germanium disulfide (P3_121, no. 152), ε_biax = +1.5% in the (0001) plane; optB88-vdW (remark: without LO-TO splitting); top optical phonon: 371 cm⁻¹
In4Se7Sn (P-3m1, no. 164); r2SCAN+rVV10 (remark: without LO-TO splitting); top optical phonon: 203 cm⁻¹
Ag3AlSn2Sr6 (C2, no. 5), uniaxial strain ∥ [001]: +1%; PBEsol (remark: without LO-TO splitting); top optical phonon: 222 cm⁻¹
Cd2Mg3S2Te3 (R3m, no. 160), ε_biax = +1% in the (0001) plane; PET-MAD-S 1.6 (machine-learned potential) (remark: without LO-TO splitting); top optical phonon: 312 cm⁻¹
PdSiZr (Pnma, no. 62); PET-OMAD-S (machine-learned potential) (remark: without LO-TO splitting); top optical phonon: 357 cm⁻¹
TiCuZnAl (Pmmm); HSE06 (remark: doubtful: it relaxed to a cell whose proportions differ from the given one's by over 8%; without LO-TO splitting); top optical phonon: 381 cm⁻¹
titanium dioxide(B), [001] axis strained by +1.5%, remaining dimensions unchanged; r2SCAN (remark: without LO-TO splitting); top optical phonon: 830 cm⁻¹ [measured: TiO2 (C2/m): highest zone-centre phonon 857 cm⁻¹ (nanostructure, Raman spectroscopy)]
Cl4CsGeRb (I4mm, no. 107); r2SCAN (remark: without LO-TO splitting); top optical phonon: 209 cm⁻¹
Al2In3P4Sb (Imm2, no. 44), uniaxial strain ∥ [100]: -1.6%; SevenNet-0 (machine-learned potential) (remark: without LO-TO splitting); top optical phonon: 379 cm⁻¹
TaMo8 (I4/mmm), at 1.5 GPa; r2SCAN (remark: without LO-TO splitting); top optical phonon: 281 cm⁻¹
Sr2CuZn (R3m), +3.6% uniaxial strain along [11-20], other dimensions held; r2SCAN (remark: without LO-TO splitting); top optical phonon: 156 cm⁻¹
Co2NbRu4Ta (I4/mmm, no. 139); r2SCAN (remark: without LO-TO splitting); top optical phonon: 248 cm⁻¹
ScGa2AlN4 (Pmm2); PBEsol (remark: without LO-TO splitting); top optical phonon: 716 cm⁻¹
Mg2ScSn (P4/mmm, no. 123); r2SCAN (remark: without LO-TO splitting); top optical phonon: 274 cm⁻¹
strontium metaniobate (C2/m, no. 12); PET-MAD-S 1.6 (machine-learned potential) (remark: without LO-TO splitting); top optical phonon: 839 cm⁻¹
AgCuMgSnTe4 (I-4, no. 82), uniaxial strain ∥ [001]: -2%; MACE-MPA-0 (machine-learned potential) (remark: without LO-TO splitting); top optical phonon: 223 cm⁻¹
CuMoNiTi3 (I4/mmm, no. 139), ε_biax = +1% in the (110) plane; PBEsol (remark: without LO-TO splitting); top optical phonon: 285 cm⁻¹
Cu3Zr2 (P4/nmm, no. 129); PBEsol (remark: without LO-TO splitting); top optical phonon: 236 cm⁻¹
As7NSi4 (R3, no. 146); PET-OMat-S (machine-learned potential) (remark: without LO-TO splitting); top optical phonon: 472 cm⁻¹
Cs4H5K (R-3m, no. 166); PET-OMAD-S (machine-learned potential) (remark: without LO-TO splitting); top optical phonon: 658 cm⁻¹
BiSb3 (R-3m, no. 166); SevenNet-l3i5 (machine-learned potential) (remark: without LO-TO splitting); top optical phonon: 144 cm⁻¹
Al3GaO12Sc4 (P-1, no. 2); HSE06 (remark: without LO-TO splitting); top optical phonon: 727 cm⁻¹
Br4Cl2Rb2Zr (C2/m, no. 12); PBEsol (remark: without LO-TO splitting); top optical phonon: 305 cm⁻¹
AlIn3O6 (P-6m2, no. 187); MACE-MPA-0 (machine-learned potential) (remark: without LO-TO splitting); top optical phonon: 702 cm⁻¹